Calculated properties

Compound	Space group	Case	experiment	Method	Remark	Result
ordered SrZn₁.₅Cd₂.₅	#115	in the Sr₂Zn₃Al₅ lattice	-	BEEF-vdW	doubtful	DOS near E_F (about ±0.2 eV) 0.510 states/eV per atom
Rb₃FeO₄	#139	-	-	r2SCAN meta-GGA	doubtful	CBM effective mass 2.55 m_e
TiAu₂In	#123	-	-	GGA-PBEsol	-	incompressibility 122 GPa
Au₅Bi	#10	-	-	GGA-PBEsol	doubtful	mean nearest-neighbour distance 2.870 Å
CoPtNi₂Cu₄	#107	-	-	r2SCAN meta-GGA	-	ΔH_f 0.0 eV per atom
wolframite-type MgWO₄	#13	-	band gap = 4.06 eV (wolframite, monoclinic)	QSGW	-	calculated VBM–CBM gap 6.3 eV
Rb₂PbSe₂O₈	#166	-	-	OFR2	-	hole conductivity effective mass (directional harmonic mean) 2.898 m_e
Ru3Ni2Si5	R-3m	-	-	GGA-PBEsol	-	calculated VBM–CBM gap 0.0 eV
AgInSe₂	#123	-	-	RPA@r²SCAN	-	total energy with respect to the R-3m-ordered phase 98.95 meV atom⁻¹
Cr₃Ge	#225	-	-	RPA@PBEsol	doubtful: it includes the strain energy of another functional's geometry	ΔH_f 0.0 eV per atom
Zr4SnTe10	C2/m	-	-	PET-OMat-S (machine-learned potential)	doubtful: it includes the strain energy of another functional's geometry	ΔH_f -0.7 eV per atom
Zn₂NF	#141	-	-	GGA-PBEsol	-	mean atomic volume 11 Å^3/atom
CaLaFe4Ge4	P4/mmm	-	-	AM05	doubtful: it includes the strain energy of another functional's geometry	ΔH_f -0.4 eV per atom
NaAuSe	#67	-	-	MACE-MPA-0 (machine-learned potential)	-	ΔH_f -0.6 eV per atom
HgInAs	C2/m	+1.2% uniaxial strain along [001]	-	GGA-PBEsol	-	calculated VBM–CBM gap 0.0 eV
Sb₆S₂Te₇	#12	-	-	rev-vdW-DF2	-	mean atomic volume 31 Å^3/atom